Calculated properties

At the DFT (PBEsol) level, rock-salt NaBr (Fm-3m) shows a calculated energy gap of 4.1 eV. Experimentally, it has a band gap of 7.5 eV (NaCl structure). According to DFT (PBEsol), PtSb (P63/mmc) (on the lattice of NiSb) has a ρλ perpendicular to the c-axis of 10.49 10⁻¹⁶ Ω m² and a ρλ along the c-axis of 10.58 10⁻¹⁶ Ω m². At the DFT (PBEsol) level, In4P3Bi (I-42m) shows a bulk modulus B_0 of 56 GPa. According to PET-OMAD-S (machine-learned potential), L12 Pd3Sn (Pm-3m, no. 221) (with the lattice vectors of Pd3Pb) has a bulk modulus B_0 of 122 GPa. At the r2SCAN meta-GGA level, GaAlN2 (R3m) (-1.6% biaxial strain in the (0001) plane) shows an atomic volume of 11 Å^3/atom. At the DFT-LDA level, akimotoite (magnesium metasilicate) shows a calculated minimum vertical band gap of 6.642 eV. In the lab, MgSiO3 (enstatite, Pbca) shows a band gap of 8.8 eV (300 K, normal-incidence specular reflectance). According to PW91, ZrMoC2 (P-6m2, no. 187) has an atomic volume of 11 Å^3/atom. According to SevenNet-0 (machine-learned potential), IrCuAl (P3m1, no. 156) has an enthalpy of formation of -0.3 eV/atom. At the AM05 level, w-boron nitride shows a calculated energy gap of 5.0 eV. Measurements on BN (phase not stated) find a band gap of 5.8 eV (298 K). At the DFT (PBEsol) level, RuCu (P-6m2, no. 187) (remark: doubtful) shows a resistivity ρ at 300 K of 15 μΩ cm. According to revPBE, TiMoCu2 (Pmmm, no. 47) has an enthalpy of formation of 0.1 eV/atom. According to SCC-DFTB (tight binding), hexagonal diamond Si (P63/mmc) (+3% biaxial strain in the (0001) plane) has an atomic volume of 21 Å^3/atom. As measured, unstrained Si (Fd-3m) has a volume of 20.02 Å³/atom (300 K, diffraction).